{"formula": "AgAuS", "sg": "P21/m", "xc": "DFT-r2SCAN", "shear modulus G [GPa]": 11, "Young's modulus (Y) [GPa]": 30}
{"formula": "BaSiP2O8", "sg": "C2/m", "xc": "r2SCAN+rVV10", "net spin moment [μ_B/atom]": 0.00}
{"formula": "cubic Laves phase Co2Zr", "case": "(3 3 1)-oriented surface", "xc": "DFT-r2SCAN", "surface energy per unit area [J m⁻²]": 2.33}
{"formula": "PdBaSi3", "sg": "I4mm", "case": "(1 1 0)-oriented surface", "xc": "DFT-r2SCAN", "surface energy per unit area [J m⁻²]": 0.70}
{"formula": "RuGe2", "sg": "C2/m", "case": "(1 1 0)-oriented surface", "xc": "RPBE", "surface energy per unit area [J m⁻²]": 1.01}
{"formula": "Zr8Al4Fe3Ca12SbSi4O48", "sg": "C2", "xc": "r2SCAN+U", "remark": "the magnetic order is undecided", "max. atomic moment [Bohr magnetons]": 3.79, "magnetization [T]": 0.00, "energy advantage of parallel spin alignment over the best alternative arrangement [meV per magnetic atom]": -6}
{"formula": "Tl2Te3", "sg": "C2/c", "xc": "DFT-HSE06", "calculated E_g [eV]": 1.10, "experiment": "band gap = 0.7 eV (single crystal, conductivity and Hall effect)"}
{"formula": "Co3Ni5", "sg": "Cmmm", "xc": "DFT-r2SCAN", "net spin moment [μ_B/atom]": 1.16}
{"formula": "Fe2ZrSiC", "sg": "Cmcm", "xc": "DFT-r2SCAN", "crystallographic density D_x [g/cm³]": 6.44, "energy relative to the most stable decomposition products [meV per atom]": 99, "cohesive energy E_c [eV atom⁻¹]": 5.90, "electronic density of states at the Fermi level N(E_F) [per eV per atom]": 0.36}
{"formula": "K5ScO4", "sg": "Pmmn", "xc": "DFT-HSE06", "calculated E_g [eV]": 3.68}
{"formula": "AgSeO3Br", "sg": "P-1", "xc": "r2SCAN+rVV10", "mean atomic volume [Å^3/atom]": 17.7}
{"formula": "Sc6AsS4", "sg": "Cmcm", "xc": "DFT-r2SCAN", "heat of formation [eV atom⁻¹]": -1.83}
{"formula": "ScCu2Te3", "sg": "C2/m", "xc": "DFT-r2SCAN", "crystallographic density D_x [g/cm³]": 6.08, "energy relative to the most stable decomposition products [meV per atom]": 7, "cohesive energy E_c [eV atom⁻¹]": 3.75, "electronic density of states at the Fermi level N(E_F) [per eV per atom]": 0.39}
{"formula": "LuO2H", "sg": "R-3m", "xc": "DFT-HSE06", "heat of formation [eV atom⁻¹]": -2.63}
{"formula": "Tc2Nd2O7", "sg": "Fd-3m", "case": "(1 1 1)-oriented surface", "xc": "DFT-r2SCAN", "remark": "may be polar", "surface energy per unit area [J m⁻²]": 1.35}
{"formula": "Sc3BO6", "sg": "Cmc21", "case": "ion: O, by: vacancy, directions: 3", "xc": "r2SCAN (on a learned potential's structures, which DFT didn't relax again where its forces were small, with any size correction from that potential's own relaxations)", "remark": "here with no correction for the supercell's size", "oxygen vacancy migration energy for three-dimensional diffusion [eV]": 1.01}
{"formula": "Cu2MgCa2", "sg": "C2/c", "case": "(2 0 1)-oriented surface", "xc": "DFT-r2SCAN", "surface energy per unit area [J m⁻²]": 0.79}
{"formula": "ZnCu2SiTe4", "sg": "I-42m", "xc": "the study of doping limits (r2SCAN, against HSE06's band edges)", "n-type Fermi-level pinning position below the conduction band edge [eV]": 0.66, "VBM-referenced Fermi energy at the hole-doping limit [eV]": -0.10}
{"formula": "USc3N4", "sg": "Cmmm", "xc": "DFT-r2SCAN", "surface energy weighted by Wulff facet area fractions [J m⁻²]": 1.263, "degree of flatness of the equilibrium particle shape": 1.01, "crystal elongation from the Wulff construction": 1.06, "5 nm particle formation energy [eV atom⁻¹]": -1.824}
{"formula": "gadolinium zirconate (Gd2Zr2O7)", "sg": "Fd-3m", "xc": "DFT-r2SCAN", "heat of formation [eV atom⁻¹]": -3.75}
{"formula": "Cu3Pd2Ca", "sg": "P6/mmm", "xc": "DFT-r2SCAN", "shear modulus G [GPa]": 50, "Young's modulus (Y) [GPa]": 131}
{"formula": "lead sulfide (PbS)", "sg": "Pnma", "xc": "DFT-HSE06", "calculated minimum vertical gap between the valence and conduction bands [eV]": 1.75, "calculated fundamental gap including spin–orbit effects [eV]": 1.32, "experiment": "PbS (cubic, Fm-3m): band gap = 0.41 eV (298 K); PbS (rocksalt, Fm-3m): smallest direct gap = 0.41 eV (300 K, direct)"}
{"formula": "Ta16MnNi7O48", "sg": "C2/m", "xc": "r2SCAN+U", "shear modulus G [GPa]": 94, "Young's modulus (Y) [GPa]": 245}
{"formula": "InZn3Ni6", "sg": "P21/m", "xc": "r2SCAN+rVV10", "net spin moment [μ_B/atom]": 0.00}